DFT results

With r2SCAN+rVV10, we obtain for La2SnSb (R-3m) an atomic volume of 34.9 Å³/atom.

With r2SCAN+rVV10, we obtain for SrHfO3 (Cmcm) an atomic volume of 13.6 Å³/atom.

Calculations on Ag2CdSiSe2S2 (C2) with HSE06 hybrid DFT yield an atomic volume of 24.1 Å³/atom.

With PBE0, we obtain for Ba15PbO4F24 (Cm) an atomic volume of 21.5 Å³/atom.

With r2SCAN meta-GGA, we obtain for HfMn6GaSn5 (P-6m2) an atomic volume of 18.0 Å³/atom.

With r2SCAN meta-GGA, we obtain for Mg5Al7O16 (P2/m) an atomic volume of 9.6 Å³/atom.

With HSE06+D3, we obtain for ordered Hg0.8Cd0.2Se (I-4m2) an atomic volume of 28.1 Å³/atom.

Calculations on ScAgPo2 (P-3m1) with r2SCAN+rVV10 yield an atomic volume of 28.2 Å³/atom.

Calculations on Ca2Rh (Fm-3m) with r2SCAN+rVV10 yield an atomic volume of 26.7 Å³/atom.

Calculations on CaAg2Au (I4/mmm) with r2SCAN meta-GGA yield an atomic volume of 19.9 Å³/atom.

Calculations on LiInO2 (I41/amd) with HSE06 hybrid DFT yield an atomic volume of 10.9 Å³/atom.

With r2SCAN meta-GGA, we obtain for Na3SrMnN3 (R-3) an atomic volume of 14.8 Å³/atom.

With r2SCAN meta-GGA, we obtain for SrMg6Si2 (C2/m) an atomic volume of 23.7 Å³/atom.

Calculations on Na2GeTeO6 (R3) with r2SCAN meta-GGA yield an atomic volume of 12.0 Å³/atom. In the lab, Na2GeTeO6 (P-31c) shows a volume of 11.96 Å³/atom (diffraction).

Calculations on KV3O7 (C2/m) with r2SCAN+U yield an atomic volume of 13.0 Å³/atom.

Calculations on Ca3Al8IrO16 (Cm) with r2SCAN meta-GGA yield an atomic volume of 10.3 Å³/atom.